DFT results

Sr3Fe2O5 (Cmmm) by optPBE-vdW → density of states within about 0.2 eV of the Fermi level 0.527 states/eV per atom, spin polarisation near the Fermi level -56.48 %, largest spin moment on one atom 2.803 μB; vs measured: Sr3Fe2O5 (Immm): ordered moment 2.76 μB (for Fe, at 1.4 K, by neutron diffraction, on a powder)
tetragonal CuO4Y2 (I4/mmm) by LDA → density of states within about 0.2 eV of the Fermi level 0.097 states/eV per atom
tetragonal Nb5Ta4 (I4/mmm) by LDA → density of states within about 0.2 eV of the Fermi level 1.409 states/eV per atom
cubic DyLi3 (Fm-3m), cell parameters taken from Mg3Dy by LDA (remark: doubtful: the run may have ended in a false, metastable or unconverged electronic or spin state) → density of states within about 0.2 eV of the Fermi level 5.556 states/eV per atom, mean Fermi velocity 0.688 10⁵ m/s, spin polarisation near the Fermi level -80.03 %
tetragonal PPdRh (P4/nmm) by HSE06 → density of states within about 0.2 eV of the Fermi level 0.143 states/eV per atom, shear modulus (Hill average) 68.27 GPa, Young's modulus (Hill average) 182.9 GPa, elastic constant C11 262.6 GPa, elastic constant C12 155.9 GPa, elastic constant C13 127.7 GPa
hexagonal AlLaPd (P-6m2) by rev-vdW-DF2 → density of states within about 0.2 eV of the Fermi level 0.862 states/eV per atom, mean Fermi velocity 4.207 10⁵ m/s
monoclinic Bi3Cu2PPb2 (C2) by SOGGA → density of states within about 0.2 eV of the Fermi level 0.304 states/eV per atom
tetragonal Br4Cl2IrRb2 (I4/mmm), cell parameters taken from Cs2IrCl2Br4 by r2SCAN → density of states within about 0.2 eV of the Fermi level 0.677 states/eV per atom, spin polarisation near the Fermi level -94.56 %, largest spin moment on one atom 0.612 μB
orthorhombic As2CrV (Pmc21) by HSE06 → density of states within about 0.2 eV of the Fermi level 0.525 states/eV per atom
orthorhombic Ge6MoTi2 (C222), cell parameters taken from V2MoGe6 by r2SCAN+D3(BJ) → density of states within about 0.2 eV of the Fermi level 0.284 states/eV per atom
orthorhombic ordered SrMn2Si1.5Ge0.5 (Amm2), at 4 GPa by HSE06 → density of states within about 0.2 eV of the Fermi level 0.391 states/eV per atom, spin polarisation near the Fermi level 3.66 %, largest spin moment on one atom 3.553 μB
orthorhombic CSnTi2 (Ama2) by HSE06 → density of states within about 0.2 eV of the Fermi level 0.472 states/eV per atom
Co2Ga2Ge (P-3m1) by LDA (VWN) → density of states within about 0.2 eV of the Fermi level 0.654 states/eV per atom
MgCuSb2 (P4/nmm) by PBEsol → density of states within about 0.2 eV of the Fermi level 0.434 states/eV per atom
tetragonal Pd2Ta3 (I4/mmm) by v2-sregTM → density of states within about 0.2 eV of the Fermi level 0.690 states/eV per atom
PtAl (P63/mmc) by PBEsol → density of states within about 0.2 eV of the Fermi level 0.247 states/eV per atom, mean Fermi velocity 9.900 10⁵ m/s, shear modulus (Hill average) 36.33 GPa, Young's modulus (Hill average) 101.3 GPa, elastic constant C11 170.7 GPa, elastic constant C12 158.6 GPa
TiSnPtTe6 (R3) by r2SCAN → density of states within about 0.2 eV of the Fermi level 0.556 states/eV per atom
monoclinic Ga4Y (P21/m) by r2SCAN → density of states within about 0.2 eV of the Fermi level 0.246 states/eV per atom
trigonal Se5TeTi2Zr (P3m1), +3% isotropic strain within the (0001) plane by LDA (remark: doubtful: the average over energy may be far from the value at the Fermi level itself, and can even change the other way) → density of states within about 0.2 eV of the Fermi level 0.305 states/eV per atom
trigonal BiIn2NiPd (P3m1) by HSE12s → density of states within about 0.2 eV of the Fermi level 0.371 states/eV per atom
gray arsenic, at 2 GPa by PBEsol+D3(BJ) → density of states within about 0.2 eV of the Fermi level 0.069 states/eV per atom
trigonal Eu2H6Zn (P-3m1) by LDA+U → density of states within about 0.2 eV of the Fermi level 0.010 states/eV per atom, largest spin moment on one atom 6.733 μB
PdZn2Al (P63/mmc) by WC → density of states within about 0.2 eV of the Fermi level 0.232 states/eV per atom
tetragonal Fe2PtRh5 (I4/mmm) by optB86b-vdW → density of states within about 0.2 eV of the Fermi level 0.981 states/eV per atom, spin polarisation near the Fermi level 20.88 %, largest spin moment on one atom 3.026 μB
trigonal rhenium hexachloride (P-31m), -1% isotropic strain within the (0001) plane by LDA → density of states within about 0.2 eV of the Fermi level 0.751 states/eV per atom, largest spin moment on one atom 0.001 μB
cubic Cu4HfZn (F-43m) by AM05 → density of states within about 0.2 eV of the Fermi level 0.196 states/eV per atom
trigonal Al5CuIrTa (P3m1) by LDA → density of states within about 0.2 eV of the Fermi level 0.431 states/eV per atom
tetragonal CCrN2W2 (I4/mmm) by LDA → density of states within about 0.2 eV of the Fermi level 0.613 states/eV per atom
monoclinic FK2N2 (C2/m) by r2SCAN → density of states within about 0.2 eV of the Fermi level 0.456 states/eV per atom
orthorhombic Cr2Ir (Cmcm), +3% isotropic strain within the (001) plane by SCAN (remark: doubtful: the average over energy may be far from the value at the Fermi level itself, and can even change the other way) → density of states within about 0.2 eV of the Fermi level 1.046 states/eV per atom
rhombohedral BaCd2Ge2Li2 (R-3m) by r2SCAN → density of states within about 0.2 eV of the Fermi level 0.219 states/eV per atom
Ta3NbRu4 (I4/mmm), -1.6% uniaxial strain along [110] by rev-vdW-DF2 → density of states within about 0.2 eV of the Fermi level 0.809 states/eV per atom